## ZrO2 (Pca21, #29)
GLLB-SC results
computed bandgap: 7.0 eV
lab value: ZrO2 (phase not stated): band gap = 5.6 eV (nominal reported gap)

## SnGe2C (P3m1)
rev-vdW-DF2 results
lattice parameter along the a axis: 3.193 angstrom
c: 8.672 angstrom
theoretical density: 5.984 g/cm^3
mean NN distance: 2.185 angstrom

## ZrTiGe2 (Pmmn)
DFT-r2SCAN results
remark: doubtful: it includes the strain energy of another functional's geometry
formation energy per atom: -0.6 eV per atom

## AlInO3 (R3c, #161), -1% (0001) biaxial strain
HSE06@PBE results
computed bandgap: 4.1 eV

## WZrN2 (P-6, #174)
PET-OMat-S (machine-learned potential) results
atomic volume: 12 Å3/atom

## NbTaAgLiO6 (R3, #146), in the NaLiTaNbO6 lattice
DFT-PBEsol results
remark: doubtful
m_h* (harmonic average over directions): 1.918 mₑ

## TiZr2GeO8 (Cm, #8)
DFT-r2SCAN results
lattice parameter along the a axis: 12.52 angstrom
unit-cell parameter b: 3.852 angstrom
c: 6.854 angstrom
theoretical density: 4.519 g/cm^3
mean NN distance: 1.889 angstrom
β (conventional cell): 106.6 deg

## ZnCr2O4 (Fd-3m), +2.4% biaxial strain in the (001) plane
optB86b-vdW+U results
remark: not the ground state
net magnetic moment μ: 0.9 Bohr magnetons per atom

## Al4NPAs2 (Cm)
GFN1-xTB (tight binding) results
lowest zone-centre optic mode frequency (negative when imaginary): 46.38 1/cm

## CdS (F-43m, #216), in the CdSe lattice
Stillinger-Weber (force field) results
remark: without LO-TO splitting
highest phonon wavenumber at q = 0 (without LO–TO splitting): 349 1/cm
lab value: CdS (F-43m): highest zone-centre phonon = 246 cm⁻¹ (film, 4.1 nm, 100 K, in situ resonant Raman)

## KLiO8I2 (R-3m), at 2.5 GPa
DFT-PBE results
computed minimum direct band gap: 1.373 eV

## ordered PbZr0.5Ti0.5O3 (P4/mmm, #123), Cmmm starting structure
DFT-r2SCAN results
formation energy per atom: -2.6 eV per atom

## NbInPb2O6 (Amm2, #38)
DFT-PBE results
m_h* (harmonic average over directions): 0.655 mₑ

## Y2La4O9 (C2/m, #12), +2% (001) biaxial strain
DFT-PBE results
computed minimum direct band gap: 4.003 eV

## CaMg2PBi (P3m1, #156), +2.4% (11-20) biaxial strain
LAK results
m_h* (harmonic average over directions): 0.212 mₑ
strain energy: 8.224 meV/atom
mean in-plane stress σ_∥ (positive = tensile): 2.046 GPa

## ordered Mg0.75Cd0.125Zn0.125O (C2/m, #12), [100] axis strained uniaxially by +2.25%
DFT-PBE results
d_max from Zn to its first coordination shell: 2.330 angstrom
average lateral strain: -0.445 %

## GaLiBr4 (Cmmm, #65), in the LiAlBr4 lattice
PBE+D3(BJ) results
lowest zone-centre optic mode frequency (negative when imaginary): -71.84 1/cm

## W5Nb (Cmmm, #65), at 12 GPa
DFT-PBEsol results
atomic volume: 15 Å3/atom

## TaSi7C8 (R3m), +1.6% uniaxial strain along [0001]
GFN1-xTB (tight binding) results
remark: doubtful: the average over energy may be far from the value at the Fermi level itself, and can even change the other way
density of states within about 0.4 eV of the Fermi energy: 0.156 states/eV per atom

## tetragonal HfO2, +2% uniaxial deformation along [001], cell otherwise fixed
DFT-PBEsol results
lowest zone-centre optic mode frequency (negative when imaginary): 67.04 1/cm
average high-frequency dielectric constant: 5.093
lab value: unstrained HfO2 (phase not stated): electronic permittivity = 4 (from refractive index squared)

## CdI2, two-dimensional crystal, biaxially strained in plane by +3%
PET-MAD-S 1.6 (machine-learned potential) results
strain energy: 9.458 meV/atom
average in-plane stress (tensile positive): 0.900 N/m

## rock salt GaN (Fm-3m, #225)
DFT-PBEsol results
theoretical density: 7.392 g/cm^3
mean NN distance: 2.111 angstrom
lattice parameter along the a axis: 4.222 angstrom
mean distance between the gallium site and the 6 closest atoms: 2.111 angstrom
lab value: GaN (hexagonal, P63mc): density = 6.108 g/cm³

## In4AlP4Bi (Cm)
SevenNet-0 (machine-learned potential) results
lowest zone-centre optic mode frequency (negative when imaginary): 37.36 1/cm

## Zn2Cd4SeS5 (P3m1, #156)
HSE06@PBE results
computed bandgap: 1.6 eV

## La3FeAl2O9 (Cmmm)
DFT (LDA) results
remark: doubtful
highest spin moment of any atom: 1.070 μB

## cubic perovskite TiBaO3, -1.5% (001) biaxial strain
rigid-ion Morse (force field) results
atomic volume: 13 Å3/atom
lab value: unstrained TiBaO3 (Pm-3m): volume = 12.89 Å³/atom (diffraction)

## ScCu2GaO4 (P-3m1), at 6 GPa
DFT-PBE results
computed bandgap: 1.0 eV

## Al2InSbAs2 (Imm2, #44)
WC results
remark: doubtful: it includes the strain energy of another functional's geometry
formation energy per atom: -0.3 eV per atom

## Ni3Zn3Sn2 (Pmm2)
DFT-PBE results
lattice parameter along the a axis: 4.326 angstrom
unit-cell parameter b: 5.713 angstrom
c: 4.900 angstrom
theoretical density: 8.359 g/cm^3
mean NN distance: 2.565 angstrom

## ordered Ge0.5Sn0.5O (P4mm, #99)
LDA+U results
computed bandgap: 0.6 eV

## V2AgLiCs4O8 (Cm, #8), [100] axis strained uniaxially by -3%
DFT-PBEsol results
strain energy: 1.711 meV/atom
uniaxial stress σ (positive in tension): -0.893 GPa

## ScInO3 (R32, #155)
SevenNet-l3i5 (machine-learned potential) results
atomic volume: 13 Å3/atom